formula & space group & theory & remark & maximum zone-center phonon frequency (no LO-TO splitting) [cm-1] & expt. \\
\hline
orthorhombic GaLiS₂ & Pmn2₁, no. 31 & DFT (PBEsol) & without LO-TO splitting & 442 & - \\
monoclinic AlGa₂In₂P₅ & Cm, no. 8 & DFT (PBEsol) & without LO-TO splitting & 425 & - \\
orthorhombic MoWSi₄ & Cmme, no. 67 & PET-OMat-S (machine-learned potential) & without LO-TO splitting & 430 & - \\
L12 Ni3Pd & Pm-3m & MEAM (force field) & without LO-TO splitting & 278 & - \\
ScInO3 & R-3 & DFT (PBE) & without LO-TO splitting & 598 & - \\
trigonal In₃P₂Sb & P3m1, no. 156 & PET-MAD-S 1.6 (machine-learned potential) & without LO-TO splitting & 320 & In3P2Sb (alloy, F-43m): highest zone-centre phonon 295 cm⁻¹ (film, room-temperature Raman scattering) \\
HfTiVN3 & P3m1 & PET-OMat-S (machine-learned potential) & without LO-TO splitting & 551 & - \\
monoclinic Al₂Sc₃N₅ & C2/m, no. 12 & PET-MAD-S 1.6 (machine-learned potential) & without LO-TO splitting & 664 & - \\
monoclinic Ag₂Na₃Cl₅ & C2/m, no. 12 & DFT (PBE) & without LO-TO splitting & 194 & - \\
BaSrF4 & Pmn21 & PET-MAD-S 1.6 (machine-learned potential) & without LO-TO splitting & 359 & - \\
tetragonal TiSiO₄ & I4₁md, no. 109 & rigid-ion Morse (force field) & without LO-TO splitting & 983 & - \\
β-Sn₃N₄ & - & PET-OMat-S (machine-learned potential) & without LO-TO splitting & 734 & - \\
Sb4Se3Te3 & C2/m & PET-OMAD-S+D3(BJ) (machine-learned potential) & without LO-TO splitting & 184 & - \\
rhombohedral Ga₂In₃As₃Sb₂ & R3m, no. 160 & PET-OMat-S+D3(BJ) (machine-learned potential) & without LO-TO splitting & 243 & - \\
tetragonal AgCo & P4/nmm, no. 129 & PET-OMat-S (machine-learned potential) & without LO-TO splitting & 243 & - \\
monoclinic CoFe₂Mn₂ & Cm, no. 8 & MEAM (force field) & without LO-TO splitting & 264 & - \\